Compound & Symmetry & System & Functional & Result & observed \\
\hline
V3Mn3Si2 & R32 & - & r²SCAN+DMFT at 600 K with a fixed double counting & relative change in resistivity for a tenfold reduction in the assumed scattering rate 86 % & - \\
spinel nickel orthogermanate & - & - & r²SCAN, at 300 K with vibrations & vibrationally corrected r²SCAN volume at 300 K 10.03 Å3/atom & - \\
HfTaN & P4/nmm & - & r²SCAN & ΔHf -1.25 eV/atom & - \\
inverse spinel dizinc stannate & P4₁22 & - & r²SCAN+rVV10 & theoretical density 6.48 g/cm³; E_hull (compound itself excluded from the hull) 3 meV atom⁻¹; cohesive energy (E_coh) 4.39 eV/atom & Zn2SnO4 (spinel, Fd-3m): density 6.393 g/cm³ (X-ray density) \\
YInO₃ (yttrium indate) & R3̄ & - & r²SCAN & theoretical density 6.13 g/cm³; E_hull (compound itself excluded from the hull) 53 meV atom⁻¹; cohesive energy (E_coh) 5.82 eV/atom & - \\
ordered SnSe₀.₂₅S₀.₇₅ & P1̄ & - & r²SCAN+rVV10 & calculated direct band gap 1.24 eV & SnSe0.25S0.75 (alloy, orthorhombic, Pnma): smallest direct gap 1.2 eV (film, UV-Vis transmission) \\
Ti2V4O9 & P-3c1 & - & r²SCAN+U & lowest optical phonon frequency 103 cm^-1 & - \\
LiGeSbTe₃ & P3m1 & - & r²SCAN & EPC constant λ at a p-type doping level of 0.1 holes/atom (r2SCAN) 0.69; logarithmic average frequency of the Eliashberg function α²F(ω) from r2SCAN with 0.1 doped holes per atom 7.3 meV; anisotropic Tc at a doping of 0.1 holes per atom (r2SCAN) 2.7 K; r2SCAN-calculated critical temperature for superconductivity at a hole doping level of 0.1 per atom 2.6 K & - \\
BeZnSi₂P₄ & I4̄ & - & HSE06 & net spin moment 0.00 μ_B/atom & - \\
Al₂Te₂Se & Cc & temperature: 600, bands: hse06, carriers: electrons, doping: 19 & phonons at Γ and the response to a field (r²SCAN+rVV10) & static dielectric constant used in AMSET 9.1; effective POP energy 28 meV & - \\
MgGa2S4 & I-4 & temperature: 300, mass of: S, mass: 79.0 & Boltzmann equation in r²SCAN+rVV10, with S's mass set to 79 & directionally averaged κL at 300 K from the r2SCAN phonon BTE with one element's mass altered 8.37 W/(m K); lattice thermal conductivity along the most conductive direction at 300 K (BTE, r2SCAN, atomic mass of one element changed) 10.69 W/(m K); smallest principal component of the lattice thermal conductivity tensor at 300 K from the Boltzmann transport equation with r²SCAN and a modified mass for one element 7.21 W/(m K); ratio of κph along the most conductive direction to that along the least conductive at 300 K with one element assigned a different mass (Boltzmann transport, r²SCAN meta-GGA) 1.48; mean phonon thermal conductivity of the isotopically pure crystal at 300 K from the Boltzmann transport equation in r2SCAN, with the mass of one element altered 8.51 W/(m K); mean relative phonon linewidth at 300 K (BTE, r2SCAN, one element's mass changed) 0.70 % & - \\
Pr₄Ni₃Ga & Pmm2 & - & r²SCAN & ΔHf -0.33 eV/atom & - \\
Rh₂Cu(101̄0) surface & P3̄m1 & - & r²SCAN & work function Φ 4.84 eV & - \\
CuZn₂GaTe₄ & I4̄2m & - & HSEsol & ΔHf -0.49 eV/atom & - \\
Fe5SiB2 & I4/mcm & (111) surface & r²SCAN & surface energy 2.47 J m-2 & - \\
PX-phase lead titanium oxide & - & - & G0W0@r²SCAN & G₀W₀ valence-band complexity factor 1.0; G0W0 hole effective mass along the lightest direction 1.19 m_e; maximum directional hole effective mass (G₀W₀) 2.17 m_e; assured G₀W₀ valence-band complexity factor 1.0; assured hole density-of-states effective mass (G0W0) 1.37 m_e & - \\